formula  symmetry  system  functional  remark  result  experiment
rhombohedral indium gallium zinc oxide(11-20) surface  R3m  t_film = 6.7 Å  DFT-PBE  -  theoretical direct band gap 1.642 eV  bulk InGaZnO4 (R-3m): band gap 3.27 eV (powder, optical gap)
hexagonal NbSiC2  P63mc  Sc_Nb, site fraction 1/8  PET-MAD-S 1.6 (machine-learned potential)  -  ΔE_sub -0.76 eV  -
Ni2Al5  R-3m  Ge substituting for Al (site 2 of 3), 1 in 20  DFT-PBEsol  -  ΔE_sub 0.19 eV  -
orthorhombic Mg2Cd2S3Se  Cmmm  biaxially strained by -1% in the (010) plane (tetragonal {001})  DFT (LDA)  -  theoretical ε(lowest unoccupied) − ε(highest occupied) 0.000 eV  -
tetragonal HfZrTi2O8  I-4  -  SevenNet-0 (machine-learned potential)  -  cell volume per atom 10.9 Å³/atom  -
molybdenum(IV) sulfide  -  atomically thin sheet  hybrid DFT (HSE06)  -  E_vac − E_VBM 6.41 eV  -
tetragonal RbFe2Bi2  I4/mmm  -  DFT-PBEsol  -  a-axis length 3.556 Å; lattice constant c 19.27 Å; theoretical density 8.384 g/cm^3; average nearest-neighbor distance 2.799 Å; minimum interatomic distance 2.514 Å  -
cubic MgAg2Al  Fm-3m  neutral V_Mg, simulation box of 32 atoms  DFT-PBE  -  average outward displacement of the defect's nearest neighbors -0.167 Å; largest displacement of a host atom 0.167 Å  -
orthorhombic iron monotelluride  Cmme  In_Fe, doped at 1 in 16, biaxially strained by -2.4% in the (001) plane  rev-vdW-DF2  -  DOS within ~0.4 eV of EF 0.866 states/eV per atom; spin polarisation in the vicinity of the Fermi level -0.72 %; total spin moment per cell 0.967 μ_B; largest local spin magnetic moment μ_spin 2.046 μ_B  -
GaAlPSb  R3m  -  SevenNet-l3i5 (machine-learned potential)  -  cell volume per atom 25.4 Å³/atom  -
orthorhombic Fe3Ni2  Immm  -  DFT-PBE  -  ΔEf -0.01 eV atom⁻¹  -
triclinic HfZrTi2Si4  P-1  Ga_Si (next to 1 Hf, 2 Si, 4 Ti and 2 Zr), site fraction 1/16  DFT (r2SCAN)  -  ΔE_sub 0.39 eV  -
hexagonal Sr3AlN3  P63/m  -  DFT-PBEsol  -  ΔEf -0.91 eV atom⁻¹  -
monoclinic K3NdP2O8  P21/m  -  HSE03  doubtful  theoretical maximum bandgap in the neighbourhood of the Fermi energy 4.929 eV; theoretical ε(lowest unoccupied) − ε(highest occupied) 4.929 eV  -
HfTiN  Cmmm  -  PET-OMat-S (machine-learned potential)  -  cell volume per atom 13.9 Å³/atom  -
W4S7Se  P3m1  Fe substituting for W (site 1 of 4), 1 in 16  PBE+D3(BJ)  -  theoretical ε(lowest unoccupied) − ε(highest occupied) 0.000 eV  -
erlichmanite (osmium(IV) sulfide)  -  (001) slab, t_film = 11.2 Å  DFT (r2SCAN)  -  average nearest-neighbor distance 2.254 Å; slab thickness d between the centres of the outermost atoms 9.694 Å; minimum interatomic distance 2.216 Å  -
HfSe2  P21/c  -  PET-OMAD-S (machine-learned potential)  -  cell volume per atom 22.1 Å³/atom  -
trigonal MgCd2SeTe2(11-20) surface  P3m1  t_film = 8.9 Å  PBEsol+D3  -  electron affinity 3.84 eV  -
ZnSnO3  C2/m  (100) surface, 19.0 Å film  HSE06@PBE  -  E_vac − E_VBM 7.62 eV  -
orthorhombic TiPtGe2  Pmn21  -  PET-MAD-S 1.6 (machine-learned potential)  without LO-TO splitting  top zone-centre optical mode 297 cm⁻¹  -
monoclinic Ge3Sn  Cm  -  PET-OMat-S (machine-learned potential)  -  cell volume per atom 27.1 Å³/atom  -
RuCuAl4  R-3m  neutral Al vacancy (10-fold site), 24-atom cell, from the pure elements  DFT-PBEsol  -  formation enthalpy 2.65 eV  -
tetragonal HfZrC2  P4/nmm  -  DFT-PBEsol  -  cell volume per atom 12.5 Å³/atom  -
alpha-germanium(II) selenide  Pnma  atomically thin sheet, layer count 3  HSE06@PBE  -  theoretical direct band gap 1.405 eV  GeSe (Pnma): smallest direct gap 1.52 eV (nanostructure, 4 layers, diffuse reflectance)
Au5Sn  R32  In substituting for Sn, 1 in 4  DFT (r2SCAN)  doubtful  DOS within ~0.4 eV of EF 0.283 states/eV per atom  -
hexagonal WMoN2  P63/mmc  Mn_W, site fraction 1/8  DFT-PBE  -  a-axis length 2.853 Å; lattice constant c 11.50 Å; avg. dopant–NN distance (6 neighbors) 2.226 Å; atomic volume change ΔΩ/Ω0 -0.659 %  -
hexagonal La2Ni4Zn3Ge3  P6/mmm  -  PET-OMat-S (machine-learned potential)  -  K0 95 GPa  -
monoclinic Rb2Li2SeS  P21/m  neutral V_S, relative to the pure elements, supercell of 24 atoms  PET-MAD-S 1.6 (machine-learned potential)  -  formation enthalpy 5.52 eV  -
AuCu3-type LuGa3  -  neutral V_Ga, 32-atom cell, Lu-rich growth conditions  PBEsol+D3(BJ)  doubtful: it includes the strain energy of another functional's geometry  formation enthalpy 0.91 eV  -
anatase TiO2  I41/amd  (110) surface, 8.0 Å film  DFT-PBEsol  -  electron affinity 4.38 eV  TiO2 (anatase, I41/amd): electron affinity 4.1 eV (conduction band minimum relative to vacuum)
orthorhombic KLiAu2S2(010) surface  Amm2  t_film = 5.9 Å  DFT-PBEsol  doubtful: it includes the strain energy of another functional's geometry  E_surf 0.12 J m⁻²  -